First-principles data

At the HSE level, wurtz-stannite copper zinc silicon sulfide shows a computed energy gap of 2.67 eV. When it is measured, the band gap is 3.25 eV (orthorhombic, wurtzite-derived).

At the DD-r²SCANH with spin-orbit coupling level, magnesium tin nitride (MgSnN2) in P-4m2 shows a computed energy gap of 2.43 eV. In the lab, MgSnN2 (alloy, Fm-3m) shows a band gap of 2.3 eV.

According to r²SCAN, the Ta6FeIr(211) surface in Pm-3 has a workfunction of 4.11 eV.

According to r²SCAN, Nb3MoCrSiB2 in Fmm2 has a volumetric mass density of 7.63 g/cm³, an energy relative to competing phases of 27 meV/atom, a cohesion energy of 6.30 eV/atom and a DOS at the Fermi level of 0.40 per eV per atom.

According to r²SCAN, Tc3Ge5 in Pnna has a ΔEf of -0.20 eV/atom.

At the HSE level, ZnSi4N4 in P21/c shows a computed minimum direct energy gap of 1.25 eV.

At the r²SCAN level, HfFeSi in P-62m shows an average volume per atom of 14.8 A^3/atom.

According to r²SCAN, a neutral O vacancy in NaSr15Ir8Ta8O48 in I-4 (O-rich) has an E_f of 4.41 eV.

At the r²SCAN level, K4WO5 in I4 shows a volumetric mass density of 3.98 g/cm³, an energy relative to competing phases of 16 meV/atom and a cohesion energy of 4.67 eV/atom.

At the r²SCAN+U level, NiTi(PO4)2 in P21/c shows a Li intercalation capacity of 45 mAh/g.

At the r²SCAN level, Ti2RuO6 in P4_2/mnm shows a bulk modulus K of 242 GPa.

At the HSE level, Ga(OH)2F in P-1 shows a computed minimum direct energy gap of 6.03 eV.

According to r²SCAN, Ba2CdHfO5 in Pmm2 has a bulk modulus K of 115 GPa.

According to r²SCAN, the Zn23PdO24(010) surface in C2/m has an E_surf of 0.79 J m-2.

According to r²SCAN, Sr16Bi7PdPtSc7O48 in P1 has a modulus of elasticity in shear of 76 GPa and an elastic modulus (E) of 194 GPa.

According to r²SCAN, Ba3Ir4Zn4 in I-43m has a net spin moment of 0.00 Bohr magnetons per atom.

At the the study of a defect (r²SCAN, against HSE06's band edges, with one trapped carrier's self-interaction removed) level, K incorporated on the Ba sublattice in Ba3PtZrSe2S4 in Cc shows an E_f(defect) at EF = (EV + EC)/2 for the most favorable chemical potentials of 0.08 eV.

According to DD-r²SCANH with spin-orbit coupling, wurtzite-stannite copper zinc germanium sulfide in Pmn2_1 has an energy by which the lowest direct gap exceeds the band gap with the DD-r2SCANH functional of 0.00 eV.

According to r²SCAN, Tl2HfO3 in Cmc2_1 has a volumetric mass density of 9.26 g/cm³, an energy relative to competing phases of 143 meV/atom and a cohesion energy of 5.28 eV/atom.

At the the study of a defect (r²SCAN+rVV10, along one configuration coordinate) level, Ni incorporated on the Cu sublattice in CuMg3AlTe5 in P2_1 shows an acceptor emission bandwidth at RT of 0.24 eV and a defect Huang-Rhys factor S of 6.4.

At the r²SCAN level, Hf2PbB3 in P-6m2 shows an average volume per atom of 14.0 A^3/atom.

At the r²SCAN+rVV10 level, Eu4Te3 in R-3m shows a modulus of elasticity in shear of 19 GPa and an elastic modulus (E) of 48 GPa.

At the r²SCAN, with faces that a learned potential relaxed and DFT didn't level, CaTi4Sn3O12 in Pmmn shows a formation energy of a 5 nm nanoparticle from MLIP-relaxed slabs (no DFT relaxation) of -2.600 eV/atom.

At the r²SCAN level, Ba2Pd in P-3m1 shows a volumetric mass density of 4.52 g/cm³, an energy relative to competing phases of -19 meV/atom, a cohesion energy of 3.18 eV/atom and a DOS at the Fermi level of 0.46 per eV per atom.